First-principles data

According to DFT-PBE, ZrHf3C4 [R-3m] (uniaxially strained by -0.75% along [0001]) has a volume of 13 Å³/atom. According to MACE-MPA-0 (machine-learned potential), AgRu [Cmmm] has a volume of 16 Å³/atom. At the DFT-PBE level, α-cristobalite SiO2 [P41212] (uniaxially strained by +2% along [110]) shows a volume of 16 Å³/atom. In experiments on unstrained SiO2 (P41212), the volume is 14.36 Å³/atom (301 K, diffraction). According to PET-MAD-S 1.6+D3(BJ) (machine-learned potential), In5P4As [I-4m2] (ε_biax = -0.75% in the (001) plane) has a volume of 26 Å³/atom. At the DFT-PBEsol level, NbTiC2 [P4/mmm] (ε_biax = +1.5% in the (001) plane) shows a volume of 11 Å³/atom. At the MACE-MPA-0 (machine-learned potential) level, SnGeSiSe6 [P2] shows a volume of 38 Å³/atom. At the DFT-PBEsol level, SnGeO4 [Cmmm] (+2% biaxial strain in the (001) plane) shows a volume of 11 Å³/atom. At the DFT-PBE level, TiSi4C5 [R3m] (ε_biax = +2.4% in the (11-20) plane) shows a volume of 11 Å³/atom. According to DFT-PBEsol, Co6NbTa [P4/mmm] (uniaxially strained by +2% along [100]) has a volume of 12 Å³/atom. At the PBE+D3(BJ) level, Mo2Se3Te [P3m1] shows a volume of 21 Å³/atom. According to rSCAN, AgCaGe [P-62m] (ε_biax = +0.5% in the (0001) plane) has a volume of 22 Å³/atom. According to DFT-PBEsol, Sn3SiGe5C9 [P31m] (ε_biax = -1% in the (0001) plane) has a volume of 13 Å³/atom. At the PET-MAD-S 1.6+D3(BJ) (machine-learned potential) level, CaBa3Br8 [Pm-3m] shows a volume of 36 Å³/atom. At the DFT-PBEsol level, VTiCrN3 [P-3m1] shows a volume of 9 Å³/atom. At the DFT-PBE level, Ag2NiPd [Pmmm] (ε_biax = +0.8% in the (010) plane) shows a volume of 15 Å³/atom. At the DFT-PBE level, SnGe13 [Cm] (ε_biax = -1% in the (010) plane) shows a volume of 24 Å³/atom.